Calculated properties

1. Na$_{6}$Si$_{3}$OS$_{8}$ (#14): optB86b-vdW calculated least direct gap 3.53 eV
2. Ta$_{4}$AlC$_{3}$ (#194): AM05 (remark: without LO-TO splitting) highest zone-center phonon frequency 696 cm⁻¹ [expt.: highest zone-centre phonon = 685 cm⁻¹ (α, highest Raman-active mode, E1g, Raman spectroscopy)]
3. thorium(IV) nitride (#166): GGA-PBE calculated least direct gap 1.90 eV
4. Cs$_{2}$MgSn$_{3}$Se$_{8}$ (#19): HSE06 (remark: it relaxed far from the starting structure) lattice constant a 7.996 Å, lattice constant b 13.806 Å, lattice constant c 18.772 Å [expt.: a = 7.905, b = 12.766, c = 18.474 Å (293 K, diffraction, on the paper's own axes)]
5. brownmillerite-type Sr$_{2}$Co$_{2}$O$_{5}$ (#46): HSEsol elastic constant C33 213 GPa, elastic constant C44 57.4 GPa, elastic constant C66 66.0 GPa
6. alpha-strontium aluminate: revPBE volume 14.5 Å³ per atom [expt.: volume = 13.71 Å³/atom (diffraction)]
7. potassium trihydrogen selenite (#60), r2SCAN+rVV10 optimized structure: PBE0 calculated band gap 6.84 eV [expt.: optical gap = 4.88 eV (single crystal, 293 K, optical absorption edge)]
8. MnB4 (P21/c): BLYP formation energy -0.21 eV per atom